DFT results

Neutral Se_S (site 3 of 4) in Hf₃S₄Se₂ (P3m1) (36-atom cell) was studied in HSE03, where its calculated largest spacing between adjacent energy levels near the Fermi level equals 0.903 eV and its calculated E_LUMO − E_HOMO equals 0.903 eV.
In experiments on Al0.25In0.75P (alloy, P63mc), the band gap is 2.05 eV (nanostructure, 300 K, cathodoluminescence). Within AM05, Si_Al in ordered Al₀.₂₅In₀.₇₅P (P4̄3m) (1 in 4) is found to have a calculated largest spacing between adjacent energy levels near the Fermi level of 1.071 eV and a calculated E_LUMO − E_HOMO of 0.000 eV.
In experiments on undoped AlN (2H, P63mc), the band gap is 6.2 eV (300 K). Within PBE0, P_N in aluminium nitride (1 in 18) is found to have a calculated largest spacing between adjacent energy levels near the Fermi level of 4.976 eV and a calculated E_LUMO − E_HOMO of 4.976 eV.
GeSi₂N₄ (I4̄2d) was studied in HSE06, where its calculated largest spacing between adjacent energy levels near the Fermi level equals 4.662 eV and its calculated E_LUMO − E_HOMO equals 4.662 eV.
Experimentally, Mg0.5Zn0.5O (alloy, P63mc) has a band gap of 4.5 eV (film). Within r2SCAN, N_O (next to 1 Mg and 3 Zn) in ordered Mg₀.₅Zn₀.₅O (P3m1) (2.78% N) is found to have a calculated largest spacing between adjacent energy levels near the Fermi level of 1.195 eV and a calculated E_LUMO − E_HOMO of 0.689 eV.
S_Cl (site 2 of 2) in Mg₄AsCl₅ (P31m) (1 in 15) was studied in PBEsol, where its calculated largest spacing between adjacent energy levels near the Fermi level equals 2.280 eV and its calculated E_LUMO − E_HOMO equals 0.058 eV.
Within PBE, P_Si (next to 4 Ge) in ordered Ge₀.₄Si₀.₆ (C2/m) (1 in 18) is found to have a calculated largest spacing between adjacent energy levels near the Fermi level of 0.478 eV and a calculated E_LUMO − E_HOMO of 0.000 eV.
Within PBE, a neutral Mg vacancy (6-fold site) in Mg2TiSiO6 (Cm) (30-atom cell) (remark: doubtful: the moment doesn't fit the electron count, so bands are partly filled on this k-mesh) is found to have a calculated largest spacing between adjacent energy levels near the Fermi level of 2.033 eV and a calculated E_LUMO − E_HOMO of 0.000 eV.
Within r2SCAN+D4, Cd5Zn3S4Se4 (Cm) is found to have a calculated largest spacing between adjacent energy levels near the Fermi level of 1.230 eV and a calculated E_LUMO − E_HOMO of 1.230 eV.
Within PBE, neutral Geᵢ in SnGe₂O₆ (C2) (36-atom cell) is found to have a calculated largest spacing between adjacent energy levels near the Fermi level of 1.810 eV and a calculated E_LUMO − E_HOMO of 1.810 eV.
Within r2SCAN+rVV10, ZrGe₂Si₃N₈ (Pm) is found to have a calculated largest spacing between adjacent energy levels near the Fermi level of 2.941 eV and a calculated E_LUMO − E_HOMO of 2.941 eV.
Within RPBE, neutral Cd_Zn in ordered Cd₀.₅Hg₀.₂₅Zn₀.₂₅S (P3m1) (32-atom cell) is found to have a calculated largest spacing between adjacent energy levels near the Fermi level of 0.839 eV and a calculated E_LUMO − E_HOMO of 0.839 eV.
Within PBE+D3(BJ), Si substituting for P in SbPO4 (P21/m) (1 in 4) (remark: doubtful: the moment doesn't fit the electron count, so bands are partly filled on this k-mesh) is found to have a calculated largest spacing between adjacent energy levels near the Fermi level of 3.523 eV and a calculated E_LUMO − E_HOMO of 0.000 eV.
Within PW91, neutral Va_Zn (site 2 of 2) in CdZn₂O₃ (P6₃mc) (36-atom cell) (remark: doubtful: the moment doesn't fit the electron count, so bands are partly filled on this k-mesh) is found to have a calculated largest spacing between adjacent energy levels near the Fermi level of 0.225 eV and a calculated E_LUMO − E_HOMO of 0.000 eV.
As measured, MoSSe (P3m1) has an optical gap of 1.78 eV (film, 1 layer, 0 K, photoluminescence of the neutral exciton). Within r2SCAN+rVV10, Nb_Mo (next to 6 S) in MoSSe (P6̄m2) (1 in 8) is found to have a calculated largest spacing between adjacent energy levels near the Fermi level of 0.675 eV and a calculated E_LUMO − E_HOMO of 0.000 eV.
Hf3ZrO8 (I-42m) was studied in PBE0, where its calculated largest spacing between adjacent energy levels near the Fermi level equals 6.890 eV and its calculated E_LUMO − E_HOMO equals 6.890 eV.
N substituting for O (site 3 of 6) in La3YO6 (P3m1) (1 in 18) was studied in HSEsol, where its calculated largest spacing between adjacent energy levels near the Fermi level equals 2.486 eV, its calculated E_LUMO − E_HOMO equals 1.894 eV, its net spin magnetic moment per cell equals 1 μ_B and its largest atomic spin magnetic moment equals 0.558 μ_B.
Within r2SCAN, Cu substituting for Mg in T2-MgAl2C2 (P-3m1) (1 in 9) (remark: doubtful: the k-points may have missed a band edge, or a crossing of bands) is found to have a calculated largest spacing between adjacent energy levels near the Fermi level of 2.184 eV.
Within HSE06@PBE, neutral Seᵢ in ordered Cd₀.₅Zn₀.₅S₀.₇₅Se₀.₂₅ (Pm) (32-atom cell) is found to have a calculated largest spacing between adjacent energy levels near the Fermi level of 1.935 eV and a calculated E_LUMO − E_HOMO of 1.935 eV.
A neutral In-on-Al antisite (site 1 of 2) in ScInAl2N4 (P2/m) (32-atom cell) was studied in PBEsol, where its calculated largest spacing between adjacent energy levels near the Fermi level equals 1.943 eV and its calculated E_LUMO − E_HOMO equals 1.943 eV.
Within r2SCAN, neutral Va_La in LaYAl₂O₆ (R32) (40-atom cell) is found to have a calculated largest spacing between adjacent energy levels near the Fermi level of 5.043 eV and a calculated E_LUMO − E_HOMO of 0.000 eV.
Within r2SCAN, ordered Sn₀.₂₅Ge₀.₇₅S₀.₂₅Se₀.₇₅ (Pm) is found to have a calculated largest spacing between adjacent energy levels near the Fermi level of 1.003 eV and a calculated E_LUMO − E_HOMO of 1.003 eV.
In_Pb in ordered PbHf₀.₅Ti₀.₅O₃ (P4mm) (1 in 6) was studied in LDA, where its calculated largest spacing between adjacent energy levels near the Fermi level equals 0.850 eV and its calculated E_LUMO − E_HOMO equals 0.057 eV.
Within PBE+D3(BJ), Cl substituting for S in Mo2SSe3 (P3m1) (1 in 4) is found to have a calculated largest spacing between adjacent energy levels near the Fermi level of 0.517 eV and a calculated E_LUMO − E_HOMO of 0.000 eV.
Sc_Ti in tetragonal lead titanium oxide (P4mm) (25% Sc) was studied in r2SCAN, where its calculated largest spacing between adjacent energy levels near the Fermi level equals 2.425 eV and its calculated E_LUMO − E_HOMO equals 0.000 eV.
ordered Ga₀.₅In₁.₅O₃ (R3) was studied in r2SCANh, where its calculated largest spacing between adjacent energy levels near the Fermi level equals 2.844 eV and its calculated E_LUMO − E_HOMO equals 2.844 eV.
Experiment gives W0.5Mo0.5SeS (alloy, P63/mmc) an optical gap of 1.74 eV (nanostructure, UV-Vis absorbance). ordered W₀.₅Mo₀.₅SeS (P3m1) was studied in PBE, where its calculated largest spacing between adjacent energy levels near the Fermi level equals 0.625 eV and its calculated E_LUMO − E_HOMO equals 0.625 eV.
Within PBE, a nanosheet of BiSbSeTe₂ is found to have a calculated largest spacing between adjacent energy levels near the Fermi level of 0.701 eV and a calculated E_LUMO − E_HOMO of 0.701 eV.
Neutral In_Ga (site 1 of 3) in In₂Ga₃AlN₆ (Pm) (24-atom cell) was studied in HSE06, where its calculated largest spacing between adjacent energy levels near the Fermi level equals 1.641 eV and its calculated E_LUMO − E_HOMO equals 1.641 eV.
ordered Hf₀.₅Zr₀.₅NCl (R3m) was studied in HSE06@PBE, where its calculated largest spacing between adjacent energy levels near the Fermi level equals 3.151 eV and its calculated E_LUMO − E_HOMO equals 3.151 eV.
In the lab, Mg0.25Zn0.75O (alloy, wurtzite, P63mc) shows a band gap of 3.8 eV (film, 300 K, optical absorption). MgZn3O4 (R3m) was studied in mBJ, where its calculated largest spacing between adjacent energy levels near the Fermi level equals 2.837 eV and its calculated E_LUMO − E_HOMO equals 2.837 eV.
Within PBE0@PBE, neutral Va_S (site 7 of 7) in ordered W₀.₇₅Mo₀.₂₅S₁.₇₅Se₀.₂₅ (P3m1) (48-atom cell) is found to have a calculated largest spacing between adjacent energy levels near the Fermi level of 1.338 eV and a calculated E_LUMO − E_HOMO of 1.338 eV.